CeBe13 (Fm-3c): calculated and measured properties

Volume
- calculated, r2SCAN meta-GGA: 9.77 Å³/atom
- lab: 9.97 Å³/atom (100 K, diffraction)

Density
- calculated, r2SCAN meta-GGA: 3.12 g/cm³
- lab: 3.041 g/cm³ (X-ray density)

Band gap
- calculated, r2SCAN meta-GGA: 0.00 eV
- lab: 0 eV (a metal, no gap)